PET-OMAD-S (machine-learned potential) run on Al2BaGa2 (space group Cmm2, #35), superlattice, 2/2 stacking finished: average volume per atom = 22 A^3/atom
GGA-PBE run on halite (ClNa) finished: average volume per atom = 23 A^3/atom [lab value: volume = 22.42 Å³/atom (295 K, diffraction)]
HSE run on MoSeTe, two-dimensional crystal, parallel-stacked bilayer with Se in the hollow position (remark: doubtful) finished: VBM depth below vacuum = 4.4 eV
LDA run on Sn2Ge2SSe2Te (space group Pm), 2 + 2 superlattice finished: average volume per atom = 24 A^3/atom